* Zr2W2C3 (11-20) in R-3m, t_film = 6.3 Å: PBEsol density of states within about 0.2 eV of the Fermi energy 0.531 states/eV per atom
* Cu2CdGeS3Se (010) in Cm, t_film = 3.9 Å: HSE06 ionization potential 6.44 eV
* TaRhNiCu (100) in I-4m2, t_film = 3.8 Å: r2SCAN E_surf 2.62 J/m2
* ZrPtIn in F-43m, neutral Pt vacancy defect (Vac_Pt), 24-atom supercell, elemental reference states: r2SCAN formation energy 3.18 eV
* Sc3CP in Cmcm, S substituting for C, 1 in 6: PET-MAD-S 1.6 (machine-learned potential) ΔE_sub -2.23 eV
* VRuO3 (010) in P-1, t_film = 4.2 Å: r2SCAN ionization potential 5.35 eV
* Ta2Mo3 (0001) in R-3m, t_film = 13.9 Å: PBEsol work function 3.92 eV
* Ag3Cu2Al3 in P3m1, neutral Al antisite on the Cu site (Al_Cu) (next to 3 Ag and 9 Cu), supercell of 32 atoms: AM05 density of states within about 0.4 eV of the Fermi energy 0.311 states/eV per atom
* MoCu in P4/mmm, (110) surface, 7.2 Å film: r2SCAN+rVV10 (remark: doubtful: it includes the strain energy of another functional's geometry) E_surf 2.59 J/m2
* Y2PtPd5 in Pbam: PBEsol density of states within about 0.4 eV of the Fermi energy 0.623 states/eV per atom
* LaTlI in P-3m1: EV93 directional harmonic mean hole mass ⟨1/m_h*⟩⁻¹ 0.577 m_0
* Pb2SnSeTe2 in P1, neutral Pb antisite on the Sn site (Pb_Sn) (next to 1 Se and 5 Te), 24-atom supercell, elemental reference states: HSE06 (remark: doubtful: it includes the strain energy of another functional's geometry) formation energy -0.35 eV
* Mg3Cd3S2Te4 in P1, Bi substituting for Te (site 3 of 4), 1 in 12: HSE06 computed max. energy gap near E_F 1.161 eV, computed HOMO-LUMO energy gap ΔE_HL 0.000 eV
* Ni2AgIn2, (11-20)-oriented film, ≈9 Å thick, Ag → Co substitution at the outermost Ag sites: PBEsol magnetic moment per atom 0.16 μB/atom
* LiFePO4 in Cmcm, substitutional Ga impurity at the Fe site (Ga_Fe), substitution level 1/4: HSE06 computed HOMO-LUMO energy gap ΔE_HL 0.497 eV, net spin magnetic moment per cell 11 Bohr magnetons, largest local spin magnetic moment μ_spin 3.422 Bohr magnetons
* SrMg2Sn2 in P4/nmm: MS-PBEl density of states within about 0.2 eV of the Fermi energy 0.188 states/eV per atom
* Zr2NbSe6, substitutional Te impurity at the Se site (Te_Se) (next to 1 Nb and 2 Zr) in a sheet, substitution level 1/18: GFN1-xTB (tight binding) (remark: doubtful: the cells may differ in a second way, such as a distortion that only some of them made, so their differences needn't come from the stated change) density of states within about 0.4 eV of the Fermi energy 0.703 states/eV per atom
* BaHgSe2 in Pmc21, substitutional Cd impurity at the Hg site (Cd_Hg) (3-fold site), dopant: Cd, 25%: evGW0@PBEsol computed max. energy gap near E_F 1.754 eV, computed HOMO-LUMO energy gap ΔE_HL 1.754 eV; vs measured: undoped BaHgSe2 (Pmc21): band gap 1.56 eV (optical diffuse reflectance spectroscopy)
* Cs2Fe4Sb3P in Amm2: TM density of states within about 0.4 eV of the Fermi energy 0.679 states/eV per atom, spin polarisation of the electronic states near the Fermi level -35.39 %, largest local spin magnetic moment μ_spin 1.183 Bohr magnetons
* MnPdO4 in C2/m, nanosheet, 1-layer: r2SCAN (remark: not the ground state) magnetic moment per atom 0.50 μB/atom
* PbZnTe2, neutral Pb vacancy defect (Vac_Pb) in a sheet, supercell of 36 atoms: PBEsol (remark: doubtful) work function 5.42 eV
* Y3AlC3 in Pmma, Ga substituting for Al, 1 in 4: r2SCAN+SOC density of states within about 0.4 eV of the Fermi energy 0.288 states/eV per atom
* CaMnGe2O7 in C2, substitutional Cl impurity at the O site (Cl_O) (site 2 of 4), substitution level 1/21: r2SCAN+rVV10 net spin magnetic moment per cell 10 Bohr magnetons, largest local spin magnetic moment μ_spin 3.299 Bohr magnetons
* SrPtPoO6 (11-20) in P312, t_film = 8.1 Å: rMS-RPBEl (remark: doubtful: it includes the strain energy of another functional's geometry) E_surf 1.11 J/m2
* MgH2OCl2 (100) in Pnma, t_film = 13.2 Å: TPSS ionization potential 7.33 eV
* In2GaAl3Sb6 in Pm, neutral Sb vacancy defect (Vac_Sb) (site 5 of 6), supercell of 24 atoms: HSE06 computed HOMO-LUMO energy gap ΔE_HL 0.000 eV
* Mg6ZrS8 in I4/mmm, substitutional P impurity at the S site (P_S) (6-fold site), substitution level 1/16: DD-PBE0 computed HOMO-LUMO energy gap ΔE_HL 0.000 eV
* D022 NbPd3 in I4/mmm, Cd substituting for Nb, 20% Cd: r2SCAN density of states within about 0.4 eV of the Fermi energy 0.499 states/eV per atom
* SnPb5SeTe5 in Pm: HSE06 V/N 33.5 Å³ per atom
* Sr2CrN3 (001) in P-1, t_film = 18.1 Å: r2SCAN E_surf 0.96 J/m2
* ScMoO2 (10-10) in R-3m, t_film = 3.5 Å: LDA density of states within about 0.2 eV of the Fermi energy 0.690 states/eV per atom
* Zr8N2O3 (110) in C2/m, t_film = 5.5 Å: HSE06 computed electronic band gap 0.00 eV